rhombohedral InGaZnO4 [R3m], (0001)-plane biaxial strain: +2%; PBEsol; ε_⊥ (normal to the (0001) plane) -1.968 %
Al4P2AsSb [P-42m]; MACE-MPA-0 (machine-learned potential); softest optical mode frequency at q = 0 (negative if unstable) 88.62 1/cm
rhombohedral AuSbSe2 [R3m]; PBEsol; volume 22 Å³ per atom
tetragonal ScGaAl2N4 [P4/mmm]; HSE06; calculated E_gap 2.0 eV
tetragonal Li2TaNbO6 [P4/m]; HSE06@PBE; calculated E_gap 3.9 eV
monoclinic In2B2N3As [Cm]; PBE; a 12.13 Å; b-axis length 3.366 Å; unit cell dimension c 5.610 Å; mass per unit volume 5.890 g/cm³; average distance from each atom to its closest neighbor 1.756 Å; ∠(a, c) of the conventional cell 115.0 deg
Ta3Mo3Ga2C4 [P3m1]; PBE; DOS near E_F (about ±0.4 eV) 0.431 states/eV per atom
monoclinic SnCSi2O8 [C2]; LDA; harmonic average of the effective mass of holes over crystal directions 3.129 mₑ
tetragonal NaInClI [P4/mmm]; PBE; heat of formation -1.1 eV atom⁻¹
rhombohedral CsMnCl3 [R3m]; SevenNet-0 (machine-learned potential); volume 29 Å³ per atom; vs experimental value: volume 28.11 Å³/atom (diffraction)
NaLaMoO5 [P4/nmm]; PBEsol; softest optical mode frequency at q = 0 (negative if unstable) -73.83 1/cm; relative permittivity ε_r (electronic contribution, averaged over directions) 3.633; directionally averaged long-wavelength refractive index 1.906; refractive index difference n_e − n_o -0.144
hexagonal Yb [P63/mmc]; r2SCAN+D3(BJ); ⟨v_F⟩ 3.341 10⁵ m/s; E − E_bcc 9.51 meV/atom
cubic TiCoPdSn [F-43m], under 15 GPa; PBE; DOS near E_F (about ±0.2 eV) 0.901 states/eV per atom; ⟨v_F⟩ 2.362 10⁵ m/s
monoclinic YGaAl2N4 [C2/m]; PBEsol; m_e* 0.44 mₑ
tetragonal NbAs2 [I4/mmm], in the unit cell of NbSi2; LDA; DOS near E_F (about ±0.2 eV) 0.411 states/eV per atom; ⟨v_F⟩ 8.576 10⁵ m/s
jacutingaite (Pt2HgSe3); PBEsol; DOS near E_F (about ±0.4 eV) 0.198 states/eV per atom
lithium niobate-type ZnGeO3, +2% biaxial strain in (0001), no Poisson relaxation; PBE+D3; m_e* 0.16 mₑ
tetragonal InAlP2 [P-4m2]; GW (G₀W₀@PBE); calculated E_g^dir 2.269 eV; vs experimental value: Al0.5In0.5P (alloy, F-43m): smallest direct gap 2.69 eV (film, 5 K)
rhombohedral TiTaC2 [R-3m]; LDA (remark: doubtful: it includes the strain energy of another functional's geometry); heat of formation -0.9 eV atom⁻¹
rhombohedral LuNiFeO4 [R3m]; PET-OMat-S (machine-learned potential); bulk modulus B 151 GPa
Pb2ZrNbO6 [R3m]; SevenNet-0 (machine-learned potential); volume 15 Å³ per atom
rhombohedral Cs4ZrSnI12 [R-3m]; PBE; a 8.517 Å; unit cell dimension c 41.59 Å; mass per unit volume 4.318 g/cm³; average distance from each atom to its closest neighbor 3.196 Å
rhombohedral Sb2Te3 [R-3m]; PBE+D3(BJ) (remark: without LO-TO splitting); highest Γ-point phonon frequency 167 1/cm; vs experimental value: highest zone-centre phonon 165 cm⁻¹ (rhombohedral, Raman spectroscopy)
LiScO2 [P3m1], on the lattice of LiAlO2; PBEsol; calculated E_gap 2.9 eV